{"formula": "hexagonal Ir6Ge2Si", "sg": "P-6", "xc": "HSEsol", "mean atomic volume [Å^3/atom]": 14.1}
{"formula": "GaAl4AsSb4", "sg": "R3m", "case": "+3% biaxial strain in the (0001) plane", "xc": "PET-MAD-S 1.6 (machine-learned potential)", "E(ε) − E(0) [meV per atom]": 16.83, "average in-plane normal stress (+ tensile, − compressive) [GPa]": 3.081}
{"formula": "reidite (zirconium silicate)", "experiment": "ZrSiO4 (phase not stated): electronic permittivity 3.8 (refractive index squared); ZrSiO4 (zircon, I41/amd): refractive index 1.95 (average), size of the birefringence 0.055 (single crystal, visible)", "xc": "DFT-PBEsol", "lowest Γ-point phonon frequency excluding acoustic modes (imaginary reported as negative) [cm^-1]": 197.5, "average high-frequency dielectric constant": 4.591, "static refractive index n(0) averaged over directions": 2.143, "refractive index difference ne − no": -0.012}
{"formula": "monoclinic SrLi2GeS2Se2", "sg": "C2", "xc": "HISS", "calculated Eg [eV]": 3.06}
{"formula": "tetragonal Mg-Sc-Ti compound MgScTi", "sg": "P4/nmm", "xc": "PBEsol+DMFT", "maximum PM-phase persistent d-shell moment [μ_B]": 0.289, "largest instantaneous d-shell magnetic moment [μ_B]": 1.712, "quasiparticle mass renormalisation": 1.140}
{"formula": "tetragonal Ta-Au-Mg compound Ta2AuMg", "sg": "P4/mmm", "case": "using the Ta2AuAl cell parameters", "xc": "DFT (LDA)", "DOS near EF (about ±0.2 eV) [states/eV per atom]": 0.574, "⟨vF⟩ [10⁵ m/s]": 5.340}
{"formula": "tetragonal Y-Pd-Li-Hg compound Y6Pd2LiHg3", "sg": "I4mm", "xc": "DFT (r2SCAN)", "crystal density [g/cc]": 7.840, "mean nearest-neighbour (NN) spacing [Å]": 3.068, "lattice parameter a [Å]": 5.097, "c [Å]": 22.09, "average distance from the Hg site to its first coordination shell [Å]": 3.341}
{"formula": "rhombohedral Sr2ScTaO6 (strontium scandium tantalum oxide)", "sg": "R-3", "xc": "r2SCAN+D3(BJ)-ATM", "remark": "without LO-TO splitting", "highest Γ-point phonon frequency [cm^-1]": 847}
{"formula": "body-centered cubic molybdenum", "case": "ε_[110] = +1%, uniaxial", "experiment": "unstrained Mo (Im-3m): band gap 0 eV (a metal, no gap)", "xc": "hybrid DFT (HSE06)", "calculated Eg [eV]": 0.00}
{"formula": "rhombohedral Mg3AlGaSe6 (magnesium aluminum gallium selenide)", "sg": "R3m", "case": "uniaxially strained by +3% along [1-100], zero transverse strain", "xc": "rVV10", "E(ε) − E(0) [meV per atom]": 4.543, "σ (uniaxial, tension positive) [GPa]": 1.874}
{"formula": "orthorhombic Cs2InGaH4 (cesium indium gallium hydride)", "sg": "Amm2", "xc": "r2SCAN+D4", "effective mass of electrons [m_e]": 0.14}
{"formula": "ε-Fe2N-type divanadium carbide", "xc": "r2SCAN+SOC", "DOS near EF (about ±0.2 eV) [states/eV per atom]": 0.482}
{"formula": "tetragonal BeLiVO4 (beryllium lithium vanadium oxide)", "sg": "I-4", "xc": "r2SCAN+D3(BJ)-ATM", "average high-frequency dielectric constant": 3.352, "static refractive index n(0) averaged over directions": 1.831, "refractive index difference ne − no": -0.013}
{"formula": "monoclinic Cu2Ga2STe3", "sg": "C2", "case": "+1% biaxial strain parallel to (001)", "xc": "N12", "E(ε) − E(0) [meV per atom]": 1.217, "average in-plane normal stress (+ tensile, − compressive) [GPa]": 0.922}
{"formula": "orthorhombic Ga2Al2In3P7 (gallium aluminum indium phosphide)", "sg": "Imm2", "xc": "DFT-PBEsol", "low-frequency dielectric constant": 12.6}
{"formula": "rhombohedral ordered Cs1.5Na1.5As", "sg": "R-3m", "xc": "N12-SX", "mean atomic volume [Å^3/atom]": 39.9}
{"formula": "KAlSiO4", "sg": "I-4", "xc": "r2SCAN+D3(BJ)-ATM", "remark": "without LO-TO splitting", "highest Γ-point phonon frequency [cm^-1]": 1031}
{"formula": "Si3C", "sg": "P3m1", "xc": "GAM", "mean atomic volume [Å^3/atom]": 14.5}
{"formula": "tetragonal La-Pt-Zn compound LaPt4Zn2", "sg": "I4/mmm", "case": "using the LaNi4Zn2 cell parameters", "xc": "hybrid DFT (HSE06)", "DOS near EF (about ±0.2 eV) [states/eV per atom]": 0.358}
{"formula": "VWGe4", "sg": "C2/m", "xc": "PET-OMAD-S (machine-learned potential)", "E_f [eV atom⁻¹]": -0.13}
{"formula": "Ni4N", "sg": "Pm-3m", "xc": "DFT-PBEsol", "remark": "without LO-TO splitting", "highest Γ-point phonon frequency [cm^-1]": 556}
{"formula": "tetragonal Ca8SnGeP2", "sg": "I4/mmm", "case": "under 3 GPa", "xc": "hybrid DFT (HSE06)", "lowest Γ-point phonon frequency excluding acoustic modes (imaginary reported as negative) [cm^-1]": 76.56}
{"formula": "tetragonal Rb2CdO2 (rubidium cadmium oxide)", "sg": "I4/mmm", "xc": "hybrid DFT (HSE06)", "calculated lowest direct bandgap [eV]": 2.986}
{"formula": "MgZr3C", "sg": "Pm-3m", "xc": "DFT-PBEsol", "bulk modulus B0 [GPa]": 127}
{"formula": "AuCu4", "sg": "I4/m", "xc": "EAM (force field)", "mean atomic volume [Å^3/atom]": 12.9}
{"formula": "orthorhombic Ag2FeBr4 (silver iron bromide)", "sg": "Cmmm", "xc": "optB88-vdW", "magnetization M [μ_B/atom]": 0.57}
{"formula": "Ca2MgTe2S", "sg": "Immm", "xc": "BEEF-vdW", "hole conductivity effective mass (directional harmonic mean) [m_e]": 0.663, "G_VRH [GPa]": 26.62, "Young's modulus (Voigt–Reuss–Hill average) [GPa]": 65.67, "ν_VRH": 0.234, "longitudinal sound velocity vl (polycrystalline) [km s⁻¹]": 4.489}
{"formula": "orthorhombic CsAuMnTe2 (cesium gold manganese telluride)", "sg": "Cmme", "xc": "hybrid DFT (HSE06)", "remark": "not the ground state; without LO-TO splitting", "highest Γ-point phonon frequency [cm^-1]": 201}
{"formula": "trigonal Zr3Ta2AlC2 (zirconium tantalum aluminum carbide)", "sg": "P3m1", "xc": "SevenNet-0 (machine-learned potential)", "lowest Γ-point phonon frequency excluding acoustic modes (imaginary reported as negative) [cm^-1]": 39.95}
{"formula": "cubic Sc-Cd-Pd compound ScCdPd4", "sg": "F-43m", "xc": "hybrid DFT (HSE06)", "ν_VRH": 0.338, "longitudinal sound velocity vl (polycrystalline) [km s⁻¹]": 4.639, "polycrystalline shear wave velocity [km s⁻¹]": 2.297, "Debye characteristic temperature from elastic data [K]": 297.9}
{"formula": "tetragonal Ti2Ge (titanium germanide)", "sg": "P4/nmm", "xc": "DFT-PBEsol", "DOS near EF (about ±0.2 eV) [states/eV per atom]": 0.873, "Drude ħω_p (rms average over x, y and z) [eV]": 3.575, "in-plane Drude plasma frequency [eV]": 4.042, "free-carrier plasma energy in the c direction [eV]": 2.378, "mean ρ0 × λ over crystal directions [10⁻¹⁶ Ω m²]": 12.73, "ρ0λ within the basal plane [10⁻¹⁶ Ω m²]": 10.07}
{"formula": "Li2TeI6", "sg": "P-31m", "xc": "rVV10", "remark": "without LO-TO splitting", "highest Γ-point phonon frequency [cm^-1]": 226}